r2SCAN0 run on GeSi3O8 (#10) finished: theoretical bandgap = 6.85 eV
SCAN run on MnP-type FeAs finished: theoretical bandgap = 0.00 eV [experimental value: band gap = 0 eV (metallic, no gap)]
LDA run on Zn5SSe2Te2 (#44) finished: theoretical bandgap = 0.85 eV
SCAN run on TiSn3S4Se4 (#8), -3% uniaxial strain along [100] finished: theoretical bandgap = 0.19 eV